LaFCl₂ [No. 160] by rev-vdW-DF2 → cell volume per atom 24.0 Å3/atom
CoMoSi [No. 62] by HSE06 → cell volume per atom 12.2 Å3/atom
NbB [No. 141], P = 10 GPa by CHGNet 0.3.0 (machine-learned potential) → cell volume per atom 11.1 Å3/atom [lab value: NbB (Cmcm) at ambient pressure: volume 11.39 Å³/atom (diffraction)]
Sn [No. 63] by r2SCAN (remark: doubtful: it relaxed to a cell whose proportions differ from the given one's by over 8%) → cell volume per atom 28.4 Å3/atom [lab value: Sn (I41/amd): volume 27.05 Å³/atom (diffraction)]
Li₈Pt [No. 139] by PBEsol → cell volume per atom 16.6 Å3/atom
ordered Mg₀.₂₅Hg₀.₇₅Se [No. 160] by OFR2 → cell volume per atom 28.2 Å3/atom
LaBaNaBr₆ [No. 143], biaxial ε∥ = -0.5%, (0001) plane by r2SCAN → cell volume per atom 30.7 Å3/atom
zinc-blende MnN by r2SCAN → cell volume per atom 9.5 Å3/atom